compound & space group & case & method & result & experiment \\
\hline
monoclinic CuZn$_2$O$_3$ & #5 & - & SevenNet-l3i5 (machine-learned potential) & Hill shear modulus 19.32 GPa; Hill-averaged Young's modulus 54.88 GPa & - \\
NaCl-type cadmium sulphide & - & - & optB88-vdW & Hill shear modulus 36.80 GPa; Hill-averaged Young's modulus 94.90 GPa; energy relative to wurtzite 55.12 meV/atom; Poisson's ratio (Hill) 0.289; polycrystalline longitudinal elastic wave velocity v$_l$ 4.651 km s⁻¹; polycrystalline transverse sound velocity 2.532 km s⁻¹ & CdS (P63mc): Young's modulus = 45 GPa, Poisson's ratio = 0.364 (isotropic average of measured elastic constants), longitudinal speed of sound = 4.47 km/s; CdS (hexagonal, P63mc): shear modulus = 15 GPa (polycrystal, 293 K); CdS (hexagonal, point group 6mm, P63mc): transverse speed of sound = 1800 m/s, or 1.8 km/s (single crystal, shear mode) \\
HfNb4C5 & R-3m & - & PET-OMat-S (machine-learned potential) & Hill shear modulus 162.1 GPa; Hill-averaged Young's modulus 405.2 GPa; c$_{11}$ 476.4 GPa; c$_{12}$ 152.9 GPa; c$_{13}$ 181.0 GPa; c$_{33}$ 451.3 GPa & - \\
orthorhombic W$_4$CoAl$_7$ & #44 & - & MACE-MPA-0 (machine-learned potential) & Hill shear modulus 47.88 GPa; Hill-averaged Young's modulus 130.0 GPa & - \\
wurtzite HgTe & P63mc & - & Stillinger-Weber (force field) & Hill shear modulus 14.44 GPa; Hill-averaged Young's modulus 38.89 GPa; c$_{11}$ 62.66 GPa; c$_{12}$ 33.64 GPa; c$_{13}$ 30.60 GPa; c$_{33}$ 65.70 GPa & HgTe (F-43m): shear modulus = 14.7 GPa, Young's modulus = 39.4 GPa (290 K, Hill average from single-crystal stiffnesses) \\
rock-salt aluminum nitride & - & at 10 GPa & PBEsol+D3(BJ) & Hill shear modulus 271.9 GPa; Hill-averaged Young's modulus 633.2 GPa; ΔH relative to the wurtzite (B4) phase -88.96 meV/atom & AlN (P63mc) at ambient pressure: shear modulus = 126 GPa (ceramic, hot-pressed), Young's modulus = 310 GPa (ceramic, 99.8% purity) \\
orthorhombic ordered Ta$_{0.5}$Nb$_{0.5}$N & #44 & - & SevenNet-0+D3(BJ) (machine-learned potential) & Hill shear modulus 155.9 GPa; Hill-averaged Young's modulus 405.7 GPa; Poisson's ratio (Hill) 0.301; polycrystalline longitudinal elastic wave velocity v$_l$ 6.872 km s⁻¹; polycrystalline transverse sound velocity 3.665 km s⁻¹; Debye temperature from elastic wave velocities 551.5 K & - \\
rhombohedral ordered AlP$_{0.5}$As$_{0.5}$ & #160 & - & GFN1-xTB (tight binding) & Hill shear modulus 32.63 GPa; Hill-averaged Young's modulus 84.45 GPa; c$_{11}$ 120.0 GPa; c$_{12}$ 46.65 GPa; c$_{13}$ 38.28 GPa; c$_{33}$ 128.8 GPa & - \\
orthorhombic ScNbO$_4$ (scandium niobate) & #26 & - & MACE-MPA-0 (machine-learned potential) & Hill shear modulus 70.69 GPa; Hill-averaged Young's modulus 182.7 GPa; Poisson's ratio (Hill) 0.292; polycrystalline longitudinal elastic wave velocity v$_l$ 7.024 km s⁻¹; polycrystalline transverse sound velocity 3.807 km s⁻¹; Debye temperature from elastic wave velocities 561.1 K & - \\
monoclinic Zn$_2$SiGeSb$_4$ & #7 & - & MACE-MPA-0 (machine-learned potential) & Hill shear modulus 18.33 GPa; Hill-averaged Young's modulus 48.87 GPa; Poisson's ratio (Hill) 0.333; polycrystalline longitudinal elastic wave velocity v$_l$ 3.766 km s⁻¹; polycrystalline transverse sound velocity 1.883 km s⁻¹; Debye temperature from elastic wave velocities 205.1 K & - \\
trigonal PtAg$_5$ & #164 & - & EAM (force field) & Hill shear modulus 36.83 GPa; Hill-averaged Young's modulus 100.1 GPa; c$_{11}$ 196.7 GPa; c$_{12}$ 102.9 GPa; c$_{13}$ 78.49 GPa; c$_{33}$ 163.6 GPa & - \\
zinc-blende GaSb & F-43m & - & DFT (PBE) & Hill shear modulus 28.44 GPa; Hill-averaged Young's modulus 70.43 GPa; c$_{11}$ 71.89 GPa; c$_{12}$ 31.29 GPa; c$_{44}$ 35.65 GPa; Poisson's ratio (Hill) 0.238 & shear modulus = 35.4 GPa (zincblende, isotropic polycrystal average), Young's modulus = 76 GPa (sphalerite), C11 = 88.34 GPa (single crystal, 300 K), C12 = 40.4 GPa (ZnS type, single crystal, adiabatic), C44 = 43.4 GPa, Poisson's ratio = 0.3 (sphalerite) \\